Calculated properties

crystal & space group & method & remark & net moment [μB per atom] & lab value \\
\hline
Li8Mn3GeO9 & Cm, No. 8 & r²SCAN+U & the magnetic order is undecided & 0.24 & - \\
BiGeS4 & C2/c, No. 15 & r²SCAN+rVV10 & - & 0.00 & - \\
Lu2SnO4 & C2/c & r²SCAN+rVV10 & - & 0.00 & - \\
Mg4In2O6(O2) & P1, No. 1 & r²SCAN & - & 0.00 & - \\
Na6WO6 & R-3 & r²SCAN & - & 0.00 & - \\
KAlTe2 & I-42d, No. 122 & r²SCAN & - & 0.00 & - \\
Ta2MoFe6 & P-6m2, No. 187 & r²SCAN & - & 1.59 & - \\
Na3CrF5 & Cm, No. 8 & r²SCANh & - & 0.00 & - \\
Fe9S8 & Fm-3m, No. 225 & r²SCAN & - & 0.00 & - \\
Hg2GeTe4 & I-4, No. 82 & r²SCAN+rVV10 & - & 0.00 & - \\
La2Be2GaGe & P63mc, No. 186 & r²SCAN & - & 0.20 & - \\
Zr5C4Sb & P63/mmc, No. 194 & r²SCAN & - & 0.00 & - \\
NdRh2Ge2 & I4/mmm, No. 139 & r²SCAN & 4f moments left out & 0.00 & saturation moment per atom 0.518 μB (in a saturating field, 4.2 K, extraction magnetometry) \\
Ge5C2F2 & P-3m1, No. 164 & r²SCAN+rVV10 & - & 0.00 & - \\
Mn(SO4)F & C2/c & r²SCAN+U & - & 0.57 & - \\
Sr3PtTe4 & C2/m, No. 12 & r²SCAN & - & 0.00 & - \\
Mg3Ta2N4 & Cm, No. 8 & r²SCAN & - & 0.00 & - \\
KBa2SrCrTiRu2O12 & Cmme, No. 67 & r²SCAN+U & - & 0.15 & - \\
YVI5 & C2/m, No. 12 & r²SCAN+U+rVV10 & the magnetic order is undecided & 0.43 & - \\
CaMgGe2 & Cmcm & r²SCAN & - & 0.00 & - \\
Sr2Sc2O5 & Pmma & r²SCAN & - & 0.00 & - \\
Ca2Bi2(PO4)3Cl & Cm, No. 8 & r²SCAN & - & 0.00 & - \\
Sr2YMn2FeO9 & P-3c1 & r²SCAN+U & the magnetic order is undecided & 0.73 & - \\
LiB2C5N & Amm2, No. 38 & r²SCAN & - & 0.00 & - \\